formula	symmetry	system	observed	functional	remark	result
Tm₂Mn₁₂P₇	P6̄	-	-	PBE	-	cell length a 9.256 Å; unit-cell parameter c 3.581 Å
MnCoPdNi	Pmm2	+3% (001) biaxial strain	-	PBEsol	-	cell length a 2.715 Å; b lattice parameter 3.664 Å; unit-cell parameter c 5.104 Å; density ρ 9.126 g/cm3; mean NN distance 2.447 Å; distance from manganese to the closest atom in its first coordination shell 2.404 Å
lanarkite (Pb₂SO₅)	-	-1% (001) biaxial strain	Pb2SO5 (C2/m): a = 13.746, b = 5.696, c = 7.066 Å (on the paper's own axes); unstrained Pb2SO5 (lanarkite, C2/m): density = 6.92 g/cm³ (given as specific gravity)	r2SCAN	-	cell length a 13.64 Å; b lattice parameter 5.643 Å; unit-cell parameter c 7.085 Å; density ρ 7.051 g/cm3; mean NN distance 1.788 Å; distance from sulfur to the closest atom in its first coordination shell 1.477 Å
CoCrO4	Cmcm	+2.4% biaxial strain in the (010) plane	CoCrO4 (Cmcm): a = 5.524, b = 8.308 Å (powder, X-ray diffraction, on the paper's own axes); unstrained CoCrO4 (phase not stated): density = 4 g/cm³ (298 K)	PBE	doubtful	cell length a 5.696 Å; b lattice parameter 7.762 Å; unit-cell parameter c 6.288 Å; density ρ 4.180 g/cm3; mean NN distance 1.725 Å; distance from chromium to the closest atom in its first coordination shell 1.647 Å
L10 NiFe	-	-	a = 2.533, c = 3.582 Å (tetrataenite, tetraauricupride type, primitive tetragonal cell, Z=1); NiFe (tetrataenite, P4/mmm): density = 8.275 g/cm³ (calculated from cell)	PBEsol	-	cell length a 2.468 Å; unit-cell parameter c 3.535 Å; density ρ 8.836 g/cm3; mean NN distance 2.468 Å
PbSi4C4Sn	P3m1	+1.6% biaxial strain in the (0001) plane	-	rev-vdW-DF2	-	cell length a 3.251 Å; unit-cell parameter c 16.80 Å; density ρ 5.252 g/cm3; mean NN distance 2.009 Å; distance from tin to the closest atom in its first coordination shell 2.097 Å; d_max from Sn to its first coordination shell 2.219 Å
CaLa2S4	I-42d	+1% biaxial strain in the (001) plane	unstrained CaLa2S4 (I-43d): density = 4.524 g/cm³	PBEsol	-	cell length a 8.632 Å; unit-cell parameter c 8.537 Å; density ρ 4.658 g/cm3; mean NN distance 2.883 Å; distance from lanthanum to the closest atom in its first coordination shell 2.881 Å; d_max from La to its first coordination shell 3.128 Å
Nb₃MoO₆	R3	-0.5% (0001) biaxial strain	-	r2SCAN	-	cell length a 4.858 Å; unit-cell parameter c 16.51 Å; density ρ 6.951 g/cm3; mean NN distance 2.090 Å; distance from oxygen to the closest atom in its first coordination shell 2.084 Å; d_max from O to its first coordination shell 2.163 Å
BiSb7Te12	R3m	-1% biaxial strain in the (0001) plane	-	PBE+D3(BJ)	-	cell length a 8.490 Å; unit-cell parameter c 30.18 Å; density ρ 6.856 g/cm3; mean NN distance 3.021 Å; distance from bismuth to the closest atom in its first coordination shell 3.069 Å; d_max from Bi to its first coordination shell 3.183 Å
Nd₂O₂S	P3̄m1	-	a = 3.946, c = 6.79 Å (hexagonal), density = 6.46 g/cm³ (293 K)	PBEsol	-	cell length a 3.887 Å; unit-cell parameter c 6.694 Å; density ρ 6.685 g/cm3; mean NN distance 2.446 Å
trigonal Se	P3221	+0.8% biaxial strain in the (0001) plane	unstrained Se (gray (metallic), hexagonal, P3121): density = 4.81 g/cm³ (293 K); unstrained Se (metallic, hexagonal A8, P3121): a = 4.364, c = 4.959 Å (298 K)	PBE+D3(BJ)	-	cell length a 4.092 Å; unit-cell parameter c 5.114 Å; density ρ 5.306 g/cm3; mean NN distance 2.441 Å; distance from selenium to the closest atom in its first coordination shell 2.441 Å; d_max from Se to its first coordination shell 2.441 Å
Y₂NiB₁₀	Pbam	-	-	PBE	-	cell length a 5.543 Å; b lattice parameter 11.09 Å; unit-cell parameter c 4.146 Å
WMoO6	P4cc	-0.5% biaxial strain in the (001) plane	-	PBEsol	-	cell length a 5.171 Å; unit-cell parameter c 7.963 Å; density ρ 5.861 g/cm3; mean NN distance 1.814 Å; distance from oxygen to the closest atom in its first coordination shell 1.715 Å; d_max from O to its first coordination shell 1.900 Å
Pb₃CdSSe₃	R3m	-1% (0001) biaxial strain	-	PBEsol	-	cell length a 4.160 Å; unit-cell parameter c 41.45 Å; density ρ 8.042 g/cm3; mean NN distance 2.921 Å; distance from cadmium to the closest atom in its first coordination shell 2.838 Å; d_max from Cd to its first coordination shell 2.839 Å
Na₃AsSe₄	P4̄2₁c	-	-	PBEsol	-	cell length a 7.276 Å; unit-cell parameter c 7.313 Å; density ρ 3.945 g/cm3; mean NN distance 2.583 Å; distance from sodium to the closest atom in its first coordination shell 2.960 Å; d_max from Na to its first coordination shell 3.748 Å
Sn2Ge3Si3	P3m1	at 2 GPa	-	PBEsol	-	cell length a 4.041 Å; unit-cell parameter c 13.38 Å; density ρ 4.735 g/cm3; mean NN distance 2.455 Å
ordered Ge₀.₂₅Si₀.₇₅O₂	P4̄m2	pressurized to 9 GPa	-	PBE	-	cell length a 5.251 Å; unit-cell parameter c 7.477 Å; density ρ 2.294 g/cm3; mean NN distance 1.594 Å; distance from germanium to the closest atom in its first coordination shell 1.687 Å; d_max from Ge to its first coordination shell 1.687 Å
zinc-blende GaBi	-	-	-	PBE	-	cell length a 6.454 Å; density ρ 6.887 g/cm3; mean NN distance 2.795 Å; distance from bismuth to the closest atom in its first coordination shell 2.795 Å; d_max from Bi to its first coordination shell 2.795 Å
Ru₂PtNiGe₄	Pm	-0.8% (001) biaxial strain	-	PBE	-	cell length a 5.657 Å; b lattice parameter 3.232 Å; unit-cell parameter c 6.565 Å; density ρ 10.32 g/cm3; mean NN distance 2.447 Å; distance from germanium to the closest atom in its first coordination shell 2.405 Å
ordered Zn₀.₅Hg₀.₅Te	P4̄m2	+0.5% (001) biaxial strain	-	PBEsol	-	cell length a 4.465 Å; unit-cell parameter c 6.280 Å; density ρ 6.912 g/cm3; mean NN distance 2.692 Å; distance from zinc to the closest atom in its first coordination shell 2.653 Å; d_max from Zn to its first coordination shell 2.653 Å
Hg₃S₂Te	C2	+1.2% (100) biaxial strain	-	PBE+D3(BJ)	-	cell length a 7.587 Å; b lattice parameter 4.266 Å; unit-cell parameter c 9.802 Å; density ρ 8.310 g/cm3; mean NN distance 2.464 Å; distance from mercury to the closest atom in its first coordination shell 2.384 Å
ordered Si₁.₅Ge₀.₅C	I4̄m2	-	-	PBE	-	cell length a 3.282 Å; unit-cell parameter c 14.91 Å; density ρ 3.741 g/cm3; mean NN distance 2.002 Å
VNbO₄	Pc	-0.8% (001) biaxial strain	-	PBEsol	-	cell length a 5.490 Å; b lattice parameter 4.662 Å; unit-cell parameter c 5.569 Å; density ρ 5.360 g/cm3; mean NN distance 1.931 Å; distance from niobium to the closest atom in its first coordination shell 1.921 Å
ordered PbSe₀.₅Te₀.₅	Pmc2₁	-1.5% (100) biaxial strain	-	PBEsol	-	cell length a 4.488 Å; b lattice parameter 4.373 Å; unit-cell parameter c 12.51 Å; density ρ 8.400 g/cm3; mean NN distance 3.053 Å; distance from tellurium to the closest atom in its first coordination shell 3.100 Å